Computed values

Calculations on Pb$_{3}$SnO (lead tin oxide) (No. 221) with MACE-MPA-0 (machine-learned potential) yield a heat of formation of -0.37 eV atom⁻¹.

With SOGGA, we obtain for Hf$_{3}$Ru$_{2}$Cu intermetallic (No. 123) a heat of formation of -0.55 eV atom⁻¹.

Calculations on CaGeF$_{6}$ (No. 225) with SevenNet-l3i5+D3(BJ) (machine-learned potential) yield a heat of formation of -3.10 eV atom⁻¹.

With DFT-PBEsol, we obtain for Na2CdS2 (P3m1) a heat of formation of -0.88 eV atom⁻¹.

With SG4, we obtain for PtAu$_{2}$Zn$_{3}$ intermetallic (No. 123) a heat of formation of -0.32 eV atom⁻¹.

Calculations on Ba2SrCaS4 (Cmmm) with DFT-r2SCAN yield a heat of formation of -2.38 eV atom⁻¹.

With r²SCAN+D3(BJ)-ATM, we obtain for SrCdSn$_{2}$P$_{4}$ (strontium cadmium tin phosphide) (No. 82) a heat of formation of -0.32 eV atom⁻¹.

Calculations on ordered Hg$_{0.25}$Cd$_{0.75}$S$_{0.25}$Se$_{0.75}$ (No. 8) with DFT-PBEsol yield a heat of formation of -0.49 eV atom⁻¹.

Calculations on Li2CdBr4 (P-42m) with DFT-r2SCAN yield a heat of formation of -1.53 eV atom⁻¹.

Calculations on Z-phase TaCrN with TPSS yield a heat of formation of -0.80 eV atom⁻¹.

With DFT-PBEsol, we obtain for CdHgZn4S2Te4 (C222) a heat of formation of -0.42 eV atom⁻¹.

Calculations on RhPSe (No. 198) with DFT-r2SCAN yield a heat of formation of -0.74 eV atom⁻¹.

With SevenNet-0 (machine-learned potential), we obtain for BaN$_{2}$ (barium diazenide) (No. 15) a heat of formation of -0.61 eV atom⁻¹. When BaN2 (C2/c) is measured, the formation enthalpy is -41 kcal/mol (298 K).

Calculations on RbInI$_{2}$ (rubidium indium iodide) (No. 15) with DFT-r2SCAN yield a heat of formation of -1.23 eV atom⁻¹.

Calculations on WAgGa intermetallic (No. 129) with DFT (LDA) yield a heat of formation of 0.05 eV atom⁻¹.

With RPA@r²SCAN, we obtain for PdCu4As (F-43m) a heat of formation of 0.04 eV atom⁻¹.

Calculations on Hf2ZrGa3Al6 (Fmmm) with DFT-HSE06 yield a heat of formation of -0.49 eV atom⁻¹.

Calculations on RbKAuP (rubidium potassium gold phosphide) (No. 11) with rev-vdW-DF2 yield a heat of formation of -0.49 eV atom⁻¹.

With DFT (LDA), we obtain for MgZnIn (F-43m) a heat of formation of -0.09 eV atom⁻¹.

Calculations on Ta$_{2}$Ru intermetallic (No. 139) with SevenNet-l3i5 (machine-learned potential) yield a heat of formation of -0.34 eV atom⁻¹.

Calculations on ordered Mg$_{2}$Si$_{0.5}$Ge$_{0.5}$O$_{4}$ (No. 216) with SCAN yield a heat of formation of -2.87 eV atom⁻¹.

Calculations on CaScCu$_{2}$Ga$_{2}$ intermetallic (No. 164) with DFT (LDA) yield a heat of formation of -0.49 eV atom⁻¹.

With PET-MAD-S 1.6 (machine-learned potential), we obtain for Ti2Ga (Cmcm) a heat of formation of -0.39 eV atom⁻¹. Measurements on Ti2Ga (P63/mmc) find a formation enthalpy of -117 kJ/mol (give or take 0.015, by high-temperature direct synthesis calorimetry).

Calculations on MgSnO$_{3}$ (magnesium metastannate) (No. 12) with optB86b-vdW (remark: doubtful: it includes the strain energy of another functional's geometry) yield a heat of formation of -2.25 eV atom⁻¹.

With r²SCAN+rVV10, we obtain for CaPbCdO$_{2}$Br$_{2}$ (No. 8) a heat of formation of -1.87 eV atom⁻¹.

Calculations on ordered Rb$_{0.2}$Cs$_{0.4}$K$_{0.4}$F (No. 12) with r²SCAN+rVV10 yield a heat of formation of -2.92 eV atom⁻¹.

With DFT-HSE06, we obtain for ScNaSSe (No. 160) a heat of formation of -1.78 eV atom⁻¹.

With DFT-HSE06, we obtain for Gd$_{3}$YO$_{4}$F$_{4}$ (No. 8) a heat of formation of -3.97 eV atom⁻¹.

With DFT-HSE06, we obtain for Rb$_{2}$CaCd$_{2}$Te$_{4}$ (rubidium calcium cadmium telluride) (No. 12) (remark: doubtful: it includes the strain energy of another functional's geometry) a heat of formation of -1.10 eV atom⁻¹.

With DFT-PBEsol, we obtain for ordered Mg$_{0.25}$Cd$_{0.75}$Te (No. 38) a heat of formation of -0.49 eV atom⁻¹.

Calculations on NbAu intermetallic (No. 67) with LAK yield a heat of formation of -0.12 eV atom⁻¹.

With DFT-r2SCAN, we obtain for ordered GaP$_{0.25}$As$_{0.75}$ (No. 160) a heat of formation of -0.47 eV atom⁻¹.